PBEsol gives K<sub>4</sub>HgCS [#160] (+1% biaxial strain in the (0001) plane) a cell volume per atom of 30.3 Å3/atom.

PET-OMat-S (machine-learned potential) gives TaHf<sub>5</sub>C<sub>4</sub>Si<sub>2</sub> [#164] an enthalpy of formation of -0.86 eV/atom.

r2SCAN+rVV10 gives AlBN<sub>2</sub> [#25] (at 3 GPa) a longest N bond length in the first coordination shell of 1.552 Å and a relative change in volume ΔV/V<sub>0</sub> of -6.524 %.

PET-MAD-S 1.6 (machine-learned potential) predicts that MoGeSi [Pnma] (+2.4% biaxial strain in the (001) plane, other dimensions held) has a strain energy per atom of 22.94 meV/atom and a mean in-plane normal stress in the tension-positive convention of 9.658 GPa.

revTPSS predicts that In<sub>2</sub>Al<sub>3</sub>P<sub>2</sub>As<sub>3</sub> [#44] has an enthalpy of formation of -0.35 eV/atom.

optB88-vdW gives the lead tin iodide PbSnI<sub>4</sub> [#166] (+1.5% biaxial strain in the (0001) plane) a theoretical band gap of 1.99 eV.

r2SCAN+D3(BJ) predicts that ZrSnS2Se2 [Cm] (+2.4% biaxial strain in the (100) plane) has a longest Se bond length in the first coordination shell of 2.811 Å and a (100) out-of-plane strain of -1.946 %.

LDA predicts that a sheet of Zr2Se3S has an enthalpy of formation of -1.42 eV/atom.

r2SCAN gives the tantalum niobium nitride TaNb<sub>2</sub>N<sub>3</sub> [#8] (-2.4% biaxial strain in the (001) plane) a density of states N(E) averaged over approximately E<sub>F</sub> ± 0.2 eV of 0.059 states/eV per atom, a strain energy per atom of 30.37 meV/atom and a mean in-plane normal stress in the tension-positive convention of -19.20 GPa.

SevenNet-0 (machine-learned potential) gives Ba3SrBi2O9 [P-3m1] an enthalpy of formation of -2.01 eV/atom.

PET-MAD-S 1.6 (machine-learned potential) gives the Pt-Cu-Hg compound Pt<sub>3</sub>Cu<sub>2</sub>Hg<sub>3</sub> [#99] (+1% biaxial strain in the (001) plane, other dimensions held) a strain energy per atom of 2.425 meV/atom and a mean in-plane normal stress in the tension-positive convention of 2.236 GPa.

PBEsol predicts that CuAu-I ordered InGaAs2 [P-4m2] (remark: doubtful: the run may have ended in a false, metastable or unconverged electronic or spin state) has a polycrystalline longitudinal elastic wave velocity v<sub>l</sub> of 4.311 km s⁻¹, a transverse sound velocity v<sub>t</sub> of the polycrystalline aggregate of 2.348 km s⁻¹ and a θ<sub>D</sub> from elastic constants of 265.3 K.

PBE predicts that the palladium silicide PdSi<sub>4</sub> [#68] has a density of states N(E) averaged over approximately E<sub>F</sub> ± 0.4 eV of 0.227 states/eV per atom.

PW91 gives the Ni-Co-Pd compound Ni<sub>2</sub>CoPd [#123] a density of states N(E) averaged over approximately E<sub>F</sub> ± 0.2 eV of 1.155 states/eV per atom, a ⟨v<sub>F</sub>⟩ of 2.966 10⁵ m/s, a DOS spin polarization near E<sub>F</sub> of -69.30 % and a max. atomic spin moment m<sub>s</sub> of 1.845 μ_B.

PBE predicts that a 2D slab of W<sub>2</sub>Se<sub>3</sub>S (+2% biaxial strain in its plane) has an electron band mass of 0.31 mₑ.

PBEsol predicts that ZnSeO4 [F-43m] (remark: without LO-TO splitting) has a highest optical phonon frequency at Γ of 824 1/cm.

PBE predicts that Ga2Al2AsP3 [Fmm2] has a cell volume per atom of 21.7 Å3/atom.

CHGNet 0.3.0 (machine-learned potential) gives HgZn3S4 [P-4m2] a cell volume per atom of 21.8 Å3/atom.

In experiments on Si0.5Ge0.5 (diamond-type random alloy, Fd-3m), the highest zone-centre phonon is 490 cm⁻¹ (film, 300 K, Raman scattering). PBE predicts that SiGe [#156] (remark: without LO-TO splitting) has a highest optical phonon frequency at Γ of 464 1/cm.

PBE+U predicts that the hafnium titanium oxide HfTi<sub>3</sub>O<sub>8</sub> [#71] has an E − E(Cmmm ordering) of 1.137 meV/atom.

rVV10 gives L10 PtPd (-0.5% biaxial strain in the (001) plane) a lowest optical phonon frequency at Γ (imaginary shown as negative) of 133.7 1/cm.

PET-MAD-S 1.6 (machine-learned potential) predicts that BaLu2Ti [P-6m2] has a lowest optical phonon frequency at Γ (imaginary shown as negative) of 12.43 1/cm.

GW (G₀W₀@PBEsol) predicts that the magnesium zinc oxide Mg<sub>2</sub>ZnO<sub>3</sub> [#164] (+3% biaxial strain in the (0001) plane, other dimensions held) has a theoretical lowest direct band-gap energy E<sub>dir</sub> of 4.786 eV.

MACE-MPA-0+D3(BJ) (machine-learned potential) predicts that InGaSSe [P3m1] (-2.4% biaxial strain in the (0001) plane) has a cell volume per atom of 25.0 Å3/atom.